First-principles data

Crystal & Space group & measured & Theory & Remark & ω$_{max}$(Γ) [cm^-1] \\
\hline
rock-salt PbTe & Fm-3m & highest zone-centre phonon = 31.46 cm⁻¹ (rocksalt, 296 K, inelastic neutron scattering) & revTPSS & without LO-TO splitting & 44 \\
perovskite KMgF$_3$ & - & highest zone-centre phonon = 498 cm⁻¹ (cubic perovskite, highest of three infrared-active f1u modes, infrared absorption) & BLYP & without LO-TO splitting & 406 \\
rock-salt NaF & Fm$\bar{3}$m & highest zone-centre phonon = 250.5 cm⁻¹ & B3LYP & without LO-TO splitting & 238 \\
CsCl-type TlI & Pm-3m & zone-centre TO phonon = 52 cm⁻¹ (CsCl type) & HSE06+D3 & without LO-TO splitting & 39 \\